DFT results

- As$_4$Ga$_8$NP$_3$ (space group R3m), (0001) biaxial strain, ε = +0.75%: PBE (remark: doubtful: it includes the strain energy of another functional's geometry) E$_{strain}$ -3.660 meV per atom
- trigonal ordered InTe0.5Se0.25S0.25 (space group #156): PBE+D3(BJ) G$_H$ 13.20 GPa, E$_{VRH}$ 33.84 GPa, C$_{11}$ 55.82 GPa, C$_{12}$ 17.72 GPa, C$_{13}$ 13.87 GPa, C$_{33}$ 36.26 GPa
- SnSi2C3 (space group I-4m2): PBEsol computed minimum vertical band gap 1.630 eV
- OTe$_2$Y$_2$ (space group P-6m2), ε_[0001] = +1%, uniaxial: HSE06 computed minimum vertical band gap 1.494 eV
- h-BN, -3% uniaxial deformation along [1-100], cell otherwise fixed: PBEsol (remark: doubtful: the cell may not be fully relaxed) computed minimum vertical band gap 3.591 eV; vs experiment: BN (hexagonal (h-BN), P63/mmc): smallest direct gap = 6.45 eV (film, doped, 300 K, photocurrent excitation spectroscopy)
- Cr$_2$P$_4$PdRu (space group P-3m1), (0001) biaxial strain, ε = +2.4%: PBEsol average DOS within approximately ±0.2 eV of the Fermi level 0.565 states/eV per atom
- GaS, 2D sheet, biaxial strain ε$_∥$ = +3%: PBE E$_{strain}$ 13.58 meV per atom, mean in-plane 2D stress (positive = tensile) 2.529 N/m
- Al$_2$As$_3$In$_2$P (space group Pmm2), same cell size and shape as In$_2$Al$_2$PSb$_3$: PBEsol (remark: doubtful) G$_H$ 27.19 GPa, E$_{VRH}$ 61.29 GPa, Poisson's ratio (Hill) 0.127, polycrystalline longitudinal sound velocity 4.080 km s⁻¹, v$_t$ (polycrystal) 2.667 km s⁻¹, Debye temperature (elastic) 282.3 K